Simulation summary

According to DFT (PBEsol), Pd<sub>3</sub>Si (palladium silicide) (space group Pnma, #62) has a volume of 14.2 Å3/atom.
According to r2SCAN-L, Cu2Sb (space group P4/nmm) has an E<sub>f</sub> of 0.06 eV/atom. Experimentally, Cu2Sb (P4/nmm) has a formation enthalpy of -2.75 kcal/mol.
According to BLYP, chalcopyrite zinc germanium diarsenide has a volume of 25.0 Å3/atom. When it is measured, the volume is 22.40 Å³/atom (diffraction).
According to LAK, diphosphorus pentaselenide (space group P2<sub>1</sub>/c, #14) has a unit-cell edge length a of 7.110 Å, a cell parameter along the b axis of 21.283 Å, a unit cell dimension c of 6.111 Å and a lattice angle β of 114.42 degrees.
According to r2SCAN+D3, Fe2GeO4 (space group Fd-3m) (remark: D3 may have made this false) has a net magnetization of 1.14 μB per atom.
According to rev-vdW-DF2, Co2FeGa (space group Fm-3m) has a unit-cell edge length a of 5.683 Å. As measured, Co2FeGa (Fm-3m) has a = 5.737 Å (298 K).
According to r2SCAN, corrected for spin-orbit coupling, GdPt (space group Pnma) has an E<sub>f</sub> of -1.25 eV/atom. In the lab, it shows a formation enthalpy of -218.6 kJ/mol (powder, direct synthesis calorimetry).
At the LAK level, Rh<sub>2</sub>Si (rhodium silicide) (space group Pnma, #62) shows a unit-cell edge length a of 5.708 Å, a cell parameter along the b axis of 3.938 Å and a unit cell dimension c of 7.312 Å. Measurements on it find a = 5.41, b = 3.93, c = 7.38 Å (X-ray diffraction, on the paper's own axes).
At the LC-ωPBE level, bismuthyl iodate (space group Pca2<sub>1</sub>, #29) (based on the r²SCAN-rVV10 crystal structure) shows a calculated minimum direct band gap of 8.79 eV.
According to r2SCAN+rVV10, corrected for spin-orbit coupling, PbCu<sub>2</sub>O<sub>2</sub> (lead copper oxide) (space group C2/c, #15) has a calculated electronic band gap of 0.66 eV. As measured, PbCu2O2 (C2/c) has a band gap of 1.7 eV (powder, optical measurement).
According to MS2, cobaltous fluoride (space group P4<sub>2</sub>/mnm, #136) has a unit-cell edge length a of 4.679 Å and a unit cell dimension c of 3.195 Å. In the lab, CoF2 (P42/mnm) shows a = 4.695, c = 3.18 Å (rutile).
At the MS2 level, rocksalt thorium(IV) carbide (space group Fm-3m, #225) shows an E<sub>f</sub> of -0.25 eV/atom. Measurements on it find a formation enthalpy of -123.8 kJ/mol (face-centred cubic, 298 K).
According to vdW-DF3-opt2, trithorium tetranitride (space group R-3m, #166) has an E<sub>f</sub> of -1.79 eV/atom. Measurements on it find a formation enthalpy of -1290 kJ/mol, or -1.91 eV/atom (298 K).
According to optB86b-vdW, rubidium tetrachloroaurate(III) (space group C2/c, #15) has an E<sub>f</sub> of -1.12 eV/atom. Measurements on RbAuCl4 (C2/c) find a formation enthalpy of -614 kJ/mol (isoperibol solution calorimetry).
At the RPBE level, α-tricadmium diarsenide (space group I4<sub>1</sub>/acd, #142) shows an E<sub>f</sub> of -0.11 eV/atom. In the lab, it shows a formation enthalpy of -9.1 kcal/mol (tetragonal, 298 K).
According to vdW-DF3-opt2, YbAgGe (ytterbium silver germanide) (space group P-62m, #189) has a net magnetization of 0.00 μB per atom.